Computed values

## ordered Ba0.25Sr0.75O (Pm-3m)
DFT (r2SCAN) results
atomic volume: 18.3 A^3/atom

## AuTl2Bi (Cmcm)
r2SCAN+rVV10 results
atomic volume: 28.8 A^3/atom

## Ga2TeSe2 (I41md)
r2SCAN+rVV10 results
atomic volume: 28.3 A^3/atom
measured: volume 28.26 Å³/atom (diffraction)

## ZnBa2O3 (C2/c)
r2SCAN0 results
atomic volume: 17.2 A^3/atom
measured: volume 17.36 Å³/atom (diffraction)

## Bi2OF4 (C2/c)
r2SCAN+rVV10 results
atomic volume: 13.7 A^3/atom

## CdGe2O5 (P-1)
r2SCAN+rVV10 results
atomic volume: 11.1 A^3/atom

## WTaKO6 (Ima2)
r2SCAN+rVV10 results
atomic volume: 15.5 A^3/atom

## Co9WTi2 (R3m)
revTPSS results
atomic volume: 11.0 A^3/atom

## thallium tantalum selenide (I-43m)
HSEsol results
atomic volume: 30.1 A^3/atom

## CoCeGe2 (Cmcm)
DFT (r2SCAN) results
atomic volume: 18.5 A^3/atom

## Zn2In2O5 (R3m)
DFT (r2SCAN) results
atomic volume: 12.9 A^3/atom

## MnAl2Si (P42/mnm)
DFT (r2SCAN) results
atomic volume: 15.1 A^3/atom

## Ag2SrSi2 (I4/mmm)
DFT (r2SCAN) results
atomic volume: 20.2 A^3/atom
measured: volume 20.11 Å³/atom (diffraction)

## B2 CdYb
DFT (r2SCAN) results
atomic volume: 26.2 A^3/atom

## ordered Sr0.25Ca0.75O (Cmmm)
hybrid DFT (HSE06) results
atomic volume: 14.6 A^3/atom

## CoBa2O4 (P21/c)
r2SCAN+U results
atomic volume: 17.0 A^3/atom
measured: volume 16.64 Å³/atom (293 K, diffraction)

## Al2Co2Si (P-3m1)
DFT (r2SCAN) results
atomic volume: 12.6 A^3/atom

## ZnHg2Te3 (Imm2)
r2SCAN+rVV10 results
atomic volume: 32.3 A^3/atom

## GaZnAsS (R3m)
HSE06+D3 results
atomic volume: 20.7 A^3/atom

## Ga4CaO7 (C2/c)
r2SCAN0 results
atomic volume: 13.3 A^3/atom
measured: volume 13.36 Å³/atom (diffraction)

## Cu3CsO2 (P-3m1)
DFT (r2SCAN) results
atomic volume: 21.0 A^3/atom
measured: volume 21.65 Å³/atom (diffraction)

## Ba2P2Se6 (P21/c)
r2SCAN+rVV10 results
atomic volume: 28.6 A^3/atom
measured: volume 28.68 Å³/atom (diffraction)

## Ga2MgTe4 (I-4)
hybrid DFT (HSE06) results
atomic volume: 32.7 A^3/atom

## Al3ZnCu6 (P3m1)
DFT (r2SCAN) results
atomic volume: 14.1 A^3/atom

## CrNb(P2O7)2 (P1)
r2SCAN+U results
atomic volume: 13.3 A^3/atom

## Na5AgI4 (I4/mmm)
r2SCAN+rVV10 results
atomic volume: 32.0 A^3/atom

## PtS (P42/mmc)
DFT (r2SCAN) results
atomic volume: 18.7 A^3/atom
measured: volume 18.36 Å³/atom (diffraction)

## FeLaGe3 (I4mm)
DFT (r2SCAN) results
atomic volume: 19.2 A^3/atom
measured: volume 19.01 Å³/atom (295 K, diffraction)

## CsTeSe3 (P21/c)
r2SCAN+rVV10 results
atomic volume: 33.6 A^3/atom

## ZrLu2O5 (C2/c)
DFT (r2SCAN) results
atomic volume: 13.7 A^3/atom

## HfZnN2 (Pna21)
DFT (r2SCAN) results
atomic volume: 13.4 A^3/atom

## Heusler MnNi2Ge (Fm-3m)
DFT (r2SCAN) results
atomic volume: 12.0 A^3/atom